First-principles data

Compound & Space group & System & Functional & Result & measured \\
\hline
ZnNiO2 & R3m & up-up-down-down antiferromagnetic order & BEEF-vdW & calculated E_g 0.00 eV & - \\
SrMnSn & P4/nmm & at 1.5 GPa & GAM & average volume per atom 28.5 Å³/atom & SrMnSn (P4/nmm) at ambient pressure: volume 27.89 Å³/atom (diffraction) \\
Au2AlBO4 & I-4 & - & vdW-DF2 & formation energy from the elements -1.68 eV per atom & - \\
Pb2MgSe3 & Immm & - & r2SCAN & electron band mass 0.22 m₀ & - \\